Simulation summary

With DFT-PBE, we obtain for the (010) surface of Ir5CoAl6 [Cmmm] (12.7 Å film) a WF of 4.99 eV.

With DFT-PBEsol, we obtain for the (100) surface of TaNbSb2 [Imm2] (9.2 Å film) a WF of 4.55 eV.

With MS2, we obtain for the (11-20) surface of MnBi [P63/mmc] (8.4 Å film) a WF of 4.20 eV.

With r2SCAN+SOC, we obtain for the (010) surface plane of NiPtSi2 [Pmc21, no. 26] (11.7 Å thick film) a WF of 4.74 eV.

Calculations on the (001) surface plane of CuNi2Ru2 [C2/m, no. 12] (5.4 Å thick film) with DFT-PBEsol yield a WF of 5.02 eV.

With DFT-PBE, we obtain for the (001) surface plane of germanium dioxide (GeO2) [I41/amd, no. 141] (9.1 Å thick film) a WF of 6.89 eV. Experiment gives GeO2 (rutile, P42/mnm) a work function of 5.5 eV.

Calculations on the (100) surface plane of GeNiTiV [Pmn21, no. 31] (4.2 Å thick film) with optB86b-vdW yield a WF of 4.72 eV.

With DFT-PBEsol, we obtain for the (001) surface plane of palladium diselenide (PdSe2) [Pa-3, no. 205] (9.5 Å thick film) a WF of 4.80 eV. Experimentally, PdSe2 (puckered pentagonal layered, Pbca) has a work function of 4.88 eV (film, 20 layers, Kelvin probe force microscopy).

Calculations on the (001) surface plane of face-centered cubic aluminum (4.0 Å thick film) with r2SCAN+D4 yield a WF of 4.52 eV. Experiment gives the (001) surface of Al (Fm-3m) a work function of 4.41 eV (fcc, (001) face).

Calculations on the (100) surface plane of AuCoSi2 [Pmn21, no. 31] (5.3 Å thick film) with DFT-PBE yield a WF of 4.62 eV.

With rev-vdW-DF2, we obtain for a freestanding sheet of Mo3SeTe7W [Pm, no. 6] (2-layer stack) a WF of 4.42 eV.

Calculations on the (10-10) surface of ZrTi2N3 [P-3m1] (10.6 Å film) with DFT-PBE yield a WF of 3.96 eV.

Calculations on the (010) surface of PdCuSn2 [Pnnm] (7.0 Å film) with DFT-PBEsol yield a WF of 4.16 eV.

Calculations on the (010) surface plane of Ge3NiPt5Si [Amm2, no. 38] (5.2 Å thick film) with DFT-PBEsol yield a WF of 5.11 eV.

With PW91, we obtain for the (010) surface plane of HfN2Zr [C2/m, no. 12] (4.8 Å thick film) a WF of 3.03 eV.

Calculations on a freestanding sheet of PTe2Ti2 with DFT (r2SCAN) yield a WF of 5.03 eV.